First-principles data

At the RPBE level, TiMoN (I-4m2) (-1% uniaxial strain along [001]) shows a mean density of states in a window of roughly ±0.2 eV centred on E_F of 0.531 states/eV per atom.

According to PBE+rVV10L, a 2D form of MnGa2S4 (+1.5% biaxial strain in its plane) (remark: doubtful) has a work function of 5.72 eV.

According to DFT (PBEsol), Sr2AlNbO6 (P4/mmm) (remark: doubtful) has a hole conductivity effective mass (directional harmonic mean) of 1.494 m₀.

According to MACE-MPA-0 (machine-learned potential), CoAg2Cu2 (R3m) (+1.5% biaxial strain in the (0001) plane, other dimensions held) has an E(ε) − E(0) of 5.624 meV per atom and a mean in-plane stress σ_∥ (positive = tensile) of 3.961 GPa.

According to DFT (PBE), Hf4TaC5 (I4/mmm) has a mean density of states in a window of roughly ±0.2 eV centred on E_F of 0.176 states/eV per atom.

According to DFT (r2SCAN), GdYbAl2O6 (P-3m1) (remark: 4f moments left out) has a max. atomic spin moment m_s of 6.741 Bohr magnetons.

According to MACE-MPA-0 (machine-learned potential), Pb2LaNbO6 (C2/m) has a bulk modulus B_0 of 97 GPa.

At the DFT (r2SCAN) level, Si3C (P-4m2) (remark: without LO-TO splitting) shows a highest Γ-point phonon frequency of 633 cm-1.

In the lab, MnTe (P63/mmc) shows a volume of 25.25 Å³/atom (diffraction). At the CHGNet 0.3.0 (machine-learned potential) level, MnTe (Cmcm) (remark: doubtful) shows a cell volume per atom of 22.7 Å³/atom.

As measured, unstrained Ba4Sb2O (I4/mmm) has a volume of 33.55 Å³/atom (diffraction). At the PBE+D3(BJ) level, anti-Ruddlesden-Popper Ba4Sb2O (I4/mmm) (+1.5% uniaxial strain along [110]) shows a cell volume per atom of 35.7 Å³/atom.

At the optB88-vdW level, ordered Zr0.5Ti0.5SSe (P3m1) (-4.5% biaxial strain in the (0001) plane, other dimensions held) shows an E(ε) − E(0) of 44.80 meV per atom and a mean in-plane stress σ_∥ (positive = tensile) of -7.649 GPa.

At the PBE+D3(BJ) level, VSeTe (P-6m2) shows a mean density of states in a window of roughly ±0.2 eV centred on E_F of 0.664 states/eV per atom, an electron spin polarization in an energy window around E_F of -29.01 % and a max. atomic spin moment m_s of 0.784 Bohr magnetons.

As measured, unstrained ZnTe (F-43m) has a volume of 28.22 Å³/atom (diffraction). According to DFT (PBE), ZnTe (F-43m) (-1% biaxial strain in the (110) plane) has a cell volume per atom of 29.1 Å³/atom.

According to PBE+D3(BJ), Sn3S5Se (P3m1) (+1.5% biaxial strain in the (0001) plane) has a unit cell dimension a of 3.752 angstrom, a c-axis lattice parameter of 17.25 angstrom, a D_calc of 4.702 g/cm³, an average nearest-neighbor distance ⟨d_NN⟩ of 2.617 angstrom, a distance from tin to the closest atom in its first coordination shell of 2.604 angstrom and a largest Sn–ligand distance in the first coordination shell of 2.701 angstrom.

According to rVV10, ZnGe2SiO5 (P3m1) has a D_calc of 4.414 g/cm³, an average nearest-neighbor distance ⟨d_NN⟩ of 1.941 angstrom, a unit cell dimension a of 2.990 angstrom, a c-axis lattice parameter of 15.49 angstrom and a mean Si-site bond distance (CN = 6) of 1.920 angstrom.

According to HSE03, scheelite ThGeO4 (-1.5% biaxial strain in the (001) plane) has a theoretical band gap E_g of 5.94 eV.

According to DFT (PBE), W2MoGeSi5 (Cm) (-3% uniaxial strain along [001]) has a mean density of states in a window of roughly ±0.2 eV centred on E_F of 0.144 states/eV per atom, an E(ε) − E(0) of 14.30 meV per atom and a uniaxial stress (+ tensile, − compressive) of -11.05 GPa.

According to MACE-MPA-0 (machine-learned potential), CaCuNiP2 (I-4m2) (remark: without LO-TO splitting) has a highest Γ-point phonon frequency of 314 cm-1.

At the DFT (PBE) level, Ni2AuSn (P4/mmm) (+2.4% biaxial strain in the (001) plane) shows a cell volume per atom of 15.1 Å³/atom.

At the PBE+U level, Bi2Cr2Fe2O9 (P2_1/c) shows a magnetic moment per atom of 0.00 μB per atom.

At the revPBE level, TlBiSeTe (R3m) (-3% biaxial strain in the (0001) plane, other dimensions held) shows a theoretical band gap E_g of 0.00 eV.

In the lab, SiO2 (P42/mnm) at ambient pressure shows an optical gap of 8.75 eV (single crystal, 290 K, optical absorption threshold). According to HSE06@PBE, stishovite (SiO2) (P4_2/mnm) (at 8 GPa) has a theoretical band gap E_g of 7.89 eV.

At the GFN1-xTB (tight binding) level, GaAl2As3 (P3m1) shows a bulk modulus B_0 of 63 GPa.

According to rigid-ion Morse (force field), ordered Ca0.5Sr0.5TiO3 (Amm2) (-2% biaxial strain in the (001) plane) (remark: doubtful) has a cell volume per atom of 11.4 Å³/atom.